Calculated properties

Task: estimate the hybrid DFT (HSE06) result for a (110)-oriented surface of Sc3Rh2Ag (P4/mmm) (9.0 Å thick film).
Answer: calculated bandgap 0.00 eV

Task: estimate the DFT (r2SCAN) result for a (010)-oriented surface of SrTeO4 (P2/c) (12.1 Å thick film).
Answer: electron affinity χ 3.18 eV

Task: estimate the r2SCAN+D4+SOC result for a (110)-oriented surface of AgZn2Ga (P4/mmm) (9.6 Å thick film) (remark: doubtful).
Answer: density of electronic states g(E) within roughly 0.2 eV on either side of the Fermi level 0.206 states/eV per atom

Q: What does DFT (r2SCAN) give for CsAuTe2Se (C2/c)?
A: The directionally averaged hole effective mass (harmonic mean) is 0.758 mₑ.

Task: estimate the DFT (PBEsol) result for a Si_Al center (site 1 of 2) in IrAl3 (Pnma) (1 in every 24 substituted).
Answer: substitutional energy 0.50 eV

Task: estimate the rev-vdW-DF2 result for an ultrathin sheet of InSbSeTe2 (R-3m) (2 layers thick).
Answer: ionization energy 4.95 eV

Task: estimate the r2SCAN+SOC result for the (101) surface of Rh4PtGa5 (P4/mmm) (8.6 Å film) (remark: doubtful: it includes the strain energy of another functional's geometry).
Answer: surface energy 1.90 J/m2

Task: estimate the rev-vdW-DF2 result for Pd2Si (P-62m).
Answer: density of electronic states g(E) within roughly 0.4 eV on either side of the Fermi level 0.224 states/eV per atom

Q: What does mBEEF give for a (100)-oriented surface of Pd4Au4Ag (I4/mmm) (16.9 Å thick film) (remark: doubtful: it includes the strain energy of another functional's geometry)?
A: The surface energy is 1.24 J/m2.

Task: estimate the DFT (PBEsol) result for a Fe_Si center in gamma-Nb5Si3 (1 in every 12 substituted).
Answer: substitutional energy 1.83 eV

Task: estimate the r2SCAN+SOC result for the (110) surface of RhPd8 (I4/mmm) (17.4 Å film) (remark: doubtful: it includes the strain energy of another functional's geometry).
Answer: surface energy 1.72 J/m2

Q: What does SevenNet-0 (machine-learned potential) give for LaTeO4F (C2/m) (remark: without LO-TO splitting)?
A: The highest phonon wavenumber at q = 0 (without LO–TO splitting) is 813 cm⁻¹.

Task: estimate the DFT (r2SCAN) result for a (100)-oriented surface of TiSbTe (Immm) (11.1 Å thick film).
Answer: work function 4.40 eV

Q: What does hybrid DFT (HSE06) give for a neutral V_Se center (next to 1 Ag, 2 Bi and 3 Sr) in SrAgBiSe3 (P2_1/m) (calculated in a cell of 24 atoms)?
A: The calculated largest energy gap near the Fermi level is 1.605 eV and the calculated ε(lowest unoccupied) − ε(highest occupied) is 1.605 eV.

Task: estimate the rev-vdW-DF2 result for ordered PtSe0.5S1.5 (P-3m1).
Answer: ΔHf -0.45 eV atom⁻¹

Task: estimate the DFT (r2SCAN) result for a thin film exposing the (10-10) face of La6GaSn2 (slab thickness of about 7 Å, surface indexed in the ordered cell).
Answer: density of electronic states g(E) within roughly 0.2 eV on either side of the Fermi level 1.476 states/eV per atom

Q: What does hybrid DFT (HSE06) give for a neutral V_Cd center (site 3 of 3) in ordered Mg0.25Cd0.75Te (Pm) (calculated in a cell of 32 atoms) (remark: doubtful)?
A: The total spin magnetic moment of the cell is 2 μB.

Q: What does HLE16 give for a neutral H_i center in LiMnSb (P4/nmm) (calculated in a cell of 24 atoms)?
A: The total spin magnetic moment of the cell is 1 μB and the highest spin magnetic moment among all atomic sites is 4.428 μB.

Q: What does SG4 give for a Cd_Ga center in LaYPd5Ga2 (P4/mmm) (1 in every 8 substituted) (remark: doubtful: it includes the strain energy of another functional's geometry)?
A: The substitutional energy is 1.48 eV.

Q: What does DFT (r2SCAN) give for a (100)-oriented surface of BaPtIn3 (I4mm) (4.8 Å thick film)?
A: The surface energy is 0.71 J/m2.

Q: What does DFT (PBEsol) give for a (101)-oriented surface of PdNiSn4 (P4/mmm) (14.6 Å thick film)?
A: The density of electronic states g(E) within roughly 0.2 eV on either side of the Fermi level is 0.453 states/eV per atom.

Task: estimate the DFT (PBEsol) result for MgGa2Se2Te2 (C2).
Answer: electron effective mass 0.16 mₑ

Q: What does EAM (force field) give for Fe5Ag3PtNi (Pmm2)?
A: The bulk modulus B0 is 133 GPa.

Q: What does HISS give for the (100) surface of Fe3Ir (Pmmn) (6.0 Å film) (remark: doubtful: it includes the strain energy of another functional's geometry)?
A: The surface energy is 0.93 J/m2.

Q: What does r2SCAN+rVV10+SOC give for the (100) surface of Ta8Mo (I4/mmm) (14.7 Å film) (remark: doubtful: it includes the strain energy of another functional's geometry)?
A: The surface energy is 3.01 J/m2.

Task: estimate the hybrid DFT (HSE06) result for a (10-10) film of Sc6MnAs2 (about 12 Å thick (on the ordered crystal's own axes), with Ti for the outermost Sc).
Answer: density of electronic states g(E) within roughly 0.2 eV on either side of the Fermi level 0.317 states/eV per atom, spin polarization around the Fermi energy -4.97 % and highest spin magnetic moment among all atomic sites 3.335 μB

Task: estimate the DFT (r2SCAN) result for a (010)-oriented surface of Y2Ni2Ga (Immm) (5.3 Å thick film).
Answer: density of electronic states g(E) within roughly 0.2 eV on either side of the Fermi level 0.951 states/eV per atom

Task: estimate the DFT (PBEsol) result for a neutral N_i center in Ca5Y3S8 (R-3m) (relative to the pure elements, supercell of 32 atoms) (remark: doubtful).
Answer: defect formation energy 1.10 eV

Task: estimate the r2SCAN+D4 result for a neutral V_Cd center (site 4 of 5) in ordered Cd0.625Zn0.375Se0.25Te0.75 (R3m) (calculated in a cell of 48 atoms) (remark: doubtful: the moment doesn't fit the electron count, so bands are partly filled on this k-mesh).
Answer: total spin magnetic moment of the cell 0.766 μB and highest spin magnetic moment among all atomic sites 0.102 μB

Q: What does WC give for LuVO3 perovskite?
A: The density of electronic states g(E) within roughly 0.4 eV on either side of the Fermi level is 0.481 states/eV per atom, the spin polarization around the Fermi energy is 99.92 % and the highest spin magnetic moment among all atomic sites is 1.795 μB.
As measured, it has an ordered moment of 1.2 μB (single crystal, for V, single-crystal neutron diffraction and spherical neutron polarimetry).

Task: estimate the hybrid DFT (HSE06) result for a P_Se center (site 2 of 2) in ordered Mg0.5Zn0.5Se (Pmc2_1) (1 in every 16 substituted) (remark: doubtful: it includes the strain energy of another functional's geometry).
Answer: substitutional energy 2.76 eV

Q: What does hybrid DFT (HSE06) give for a Ni_Co center in Li2CoCrO4 (P2/m) (1 in every 8 substituted) (remark: doubtful: the result may owe much to the strain of another method's geometry)?
A: The calculated largest energy gap near the Fermi level is 2.193 eV and the calculated ε(lowest unoccupied) − ε(highest occupied) is 0.936 eV.